| Formula | Symmetry | System | Theory | Result | experiment |
|---|---|---|---|---|---|
| monoclinic ordered PtSi<sub>0.25</sub>Ge<sub>0.75</sub> | Pm | +1% equibiaxial strain in (100) | LDA+SOC | average DOS within approximately ±0.2 eV of the Fermi level 0.281 states/eV per atom | - |
| rhombohedral silver indium selenide | R-3m | uniaxially strained by +0.8% along [1-100] | optB88-vdW | average DOS within approximately ±0.2 eV of the Fermi level 0.379 states/eV per atom; mean magnitude of the group velocity on the Fermi surface 4.164 10⁵ m/s; ΔE vs. the undeformed cell 0.250 meV atom⁻¹; σ<sub>uniaxial</sub> (tensile > 0) 0.530 GPa | - |
| trigonal Re1 S1 Se1 | P-3m1 | +1% equibiaxial strain in (0001) | rev-vdW-DF2 | average DOS within approximately ±0.2 eV of the Fermi level 0.650 states/eV per atom | - |
| monoclinic Hf1 Pt1 Te4 | P2/m | - | LDA | average DOS within approximately ±0.2 eV of the Fermi level 0.429 states/eV per atom | - |
| cubic strontium cobaltite | - | - | PBEsol | average DOS within approximately ±0.2 eV of the Fermi level 0.674 states/eV per atom; spin polarisation of the electronic states near the Fermi level -73.99 %; largest on-site spin moment 1.902 μB | ordered moment = 2.1 μB (cubic perovskite, polycrystal, for Co, electrochemical synthesis) |
| cubic manganese telluride | F-43m | 3 GPa | LDA | average DOS within approximately ±0.2 eV of the Fermi level 0.970 states/eV per atom; mean magnitude of the group velocity on the Fermi surface 3.482 10⁵ m/s; spin polarisation of the electronic states near the Fermi level -29.56 %; largest on-site spin moment 3.673 μB | MnTe (NiAs type, P63/mmc) at ambient pressure: ordered moment = 5 μB (for Mn) |
| hexagonal P1 Pd1 Pt1 | P-62m | - | LDA | average DOS within approximately ±0.2 eV of the Fermi level 0.574 states/eV per atom | - |
| palladium | - | - | PBE | average DOS within approximately ±0.2 eV of the Fermi level 2.231 states/eV per atom; mean magnitude of the group velocity on the Fermi surface 2.781 10⁵ m/s; ħω_p (directional average) 7.034 eV; product of resistivity and electron mean free path, averaged over directions 4.333 10⁻¹⁶ Ω m² | plasma energy = 5.46 eV (Drude fit by eye to infrared optical constants) |